Computed values

Compound; Symmetry; Case; Functional; Result; observed
CaWO4; I41/a; -; revPBE+D3; "lattice constant a 5.264 Å; unit cell dimension c 11.445 Å"; a = 5.242, c = 11.372 Å (scheelite, 298 K, X-ray diffraction)
rock-salt calcium monotelluride; #225; lattice parameters and atomic positions from r2SCAN+rVV10; r2SCANh; theoretical band-gap energy 2.43 eV; optical gap 4.1 eV
manganese germanium phosphide (MnGeP2); #122; -; LAK; Mn spin moment 4.11 μ_B; -
MoPt2-type VPt2; Immm; -; r2SCAN+D3; V spin moment 1.02 μ_B; -
beta-GaS; P63/mmc; on the r2SCAN+rVV10 structure; G0W0@r2SCAN; theoretical Eg (direct) 3.15 eV; smallest direct gap 3.05 eV (hexagonal)
paraelectric antimony sulphoiodide; #62; -; r2SCAN+D3; ion-clamped dielectric constant 8.94; SbSI (phase not stated): electronic permittivity 10 (along c, 295 K)
orthorhombic LuFeO3; -; -; revPBE+D3; "lattice constant a 5.588 Å; lattice parameter b 7.580 Å; unit cell dimension c 5.190 Å"; a = 5.215, b = 5.554, c = 7.564 Å (orthorhombic perovskite, Pbnm setting, powder XRD, on the paper's own axes)
antifluorite dipotassium monosulfide; -; -; HSEsol; theoretical Eg (direct) 3.52 eV; -